DFT results

r2SCAN run on alpha-PbO2 finished: bulk modulus = 125 GPa; vs expt.: bulk modulus = 141 GPa (II)
r2SCAN+U run on CaSmNiFeO6 (P-1, triclinic) finished: bulk modulus = 172 GPa
r2SCAN run on ZrMnSi (Pnma, orthorhombic) finished: bulk modulus = 128 GPa
r2SCAN run on Li2GeIrO6 (R3, rhombohedral) finished: bulk modulus = 169 GPa
PBEsol run on Fe5Be6Zn2 (R-3m) finished: bulk modulus = 156 GPa
r2SCAN run on MnOs2B (R3m, rhombohedral) finished: bulk modulus = 271 GPa
PBEsol run on LaScCo2C2 (P-4m2, tetragonal) finished: bulk modulus = 152 GPa
r2SCAN+rVV10 run on SrAuSb (P-6m2) finished: bulk modulus = 57 GPa
r2SCAN+rVV10 run on Ni2N3O3F7 (P1, triclinic) finished: bulk modulus = 38 GPa
r2SCAN run on KBe4P3 (P4/mmm, tetragonal) finished: bulk modulus = 56 GPa
r2SCAN run on SnF4 (I4/mmm, tetragonal) finished: bulk modulus = 54 GPa
r2SCAN run on TiTaFe4Sn2 (P4/mmm, tetragonal) finished: bulk modulus = 145 GPa
r2SCAN run on TeO3 (Fddd, orthorhombic) finished: bulk modulus = 69 GPa
r2SCAN run on Sr3ScAs3 (Pnma, orthorhombic) finished: bulk modulus = 41 GPa
r2SCAN run on Mn5SiB2 (I4/mcm, tetragonal) finished: bulk modulus = 164 GPa
r2SCAN run on Y2ZrNi3Si3 (P-6m2, hexagonal) finished: bulk modulus = 124 GPa
r2SCAN run on Tb2MgS4 (Cmc21, orthorhombic) finished: bulk modulus = 76 GPa
r2SCAN run on TiO2-II finished: bulk modulus = 229 GPa; vs expt.: bulk modulus = 258 GPa (powder)
r2SCAN run on Ti6VFe5N2 (R-3m, rhombohedral) finished: bulk modulus = 175 GPa
r2SCAN run on TaFe6P4 (P-6m2) finished: bulk modulus = 157 GPa
r2SCAN+rVV10 run on Li3Sr2CaBi3 (P63/mcm) finished: bulk modulus = 34 GPa
r2SCAN run on LiMg8Zn4Ta7N20 (P1, triclinic) finished: bulk modulus = 121 GPa
r2SCAN run on B5C2 (Cc) finished: bulk modulus = 257 GPa
r2SCAN run on Y2SnSe4 (R-3m, rhombohedral) finished: bulk modulus = 24 GPa
r2SCAN run on Ti2ReAl (Cmcm, orthorhombic) finished: bulk modulus = 180 GPa
r2SCAN run on ZnSiO3 (C2/c) finished: bulk modulus = 131 GPa; vs expt.: ZnSiO3 (clinopyroxene P21/c): bulk modulus = 68 GPa (high-pressure phase)
MS2 run on Y3Cu4 (Immm, orthorhombic) finished: bulk modulus = 74 GPa
r2SCAN+U+rVV10 run on CoNbF6 (R-3, rhombohedral) finished: bulk modulus = 31 GPa
r2SCAN+U run on LiCuMgCrO4 (P2/m) finished: bulk modulus = 157 GPa
PBEsol run on Nb4CrC4 (I4/m, tetragonal) finished: bulk modulus = 257 GPa
r2SCAN run on LiMnMoO4F (C2/c) finished: bulk modulus = 69 GPa
r2SCAN run on Fe2GeO5 (C2/c, monoclinic) finished: bulk modulus = 212 GPa